1. rhombohedral SnSiO<sub>4</sub> (space group R-3m): DFT (PBEsol) computed minimum vertical band gap 2.446 eV
2. tetragonal GeWO<sub>5</sub> (space group I4mm): LAK computed minimum vertical band gap 2.880 eV
3. trigonal Sn<sub>3</sub>S<sub>4</sub>Se<sub>2</sub> (space group P-3m1), P-3m1 site ordering, fraction of unlike pairs = 17%: PBE0@PBE computed minimum vertical band gap 2.324 eV
4. tetragonal NaBiSSe (space group I4<sub>1</sub>md): DFT (PBE) computed minimum vertical band gap 0.831 eV
5. tetragonal KLaZr<sub>2</sub>O<sub>6</sub> (space group I-42m): HSE06@PBE computed minimum vertical band gap 5.585 eV
6. Hf3SnO8 (space group Immm), on the lattice of Ti3SnO8: r2SCAN+D3(BJ) computed minimum vertical band gap 4.230 eV
7. HgSO4 (space group F-43m), at 4 GPa: DFT (PBE) computed minimum vertical band gap 2.317 eV
8. hexagonal AlN (aluminum nitride) (space group P6<sub>3</sub>/mmc), optimized from the NiAs prototype: LDA (VWN) computed minimum vertical band gap 5.162 eV [experiment: AlN (F-43m): smallest direct gap 5.93 eV (film, spectroscopic ellipsometry)]
9. trigonal BAl<sub>2</sub>AsSb<sub>2</sub> (space group P3m1): GW (G0W0@PBE) computed minimum vertical band gap 0.571 eV
10. orthorhombic SnGeSi<sub>2</sub>O<sub>8</sub> (space group Cmm2), -3% equibiaxial strain in (001): HSE06@PBE computed minimum vertical band gap 4.850 eV
11. monoclinic SrSn<sub>3</sub>O<sub>4</sub> (space group Cm): LAK computed minimum vertical band gap 1.145 eV
12. orthorhombic MgZn<sub>2</sub>HgSe<sub>4</sub> (space group Pmm2): DFT (r2SCAN) computed minimum vertical band gap 1.251 eV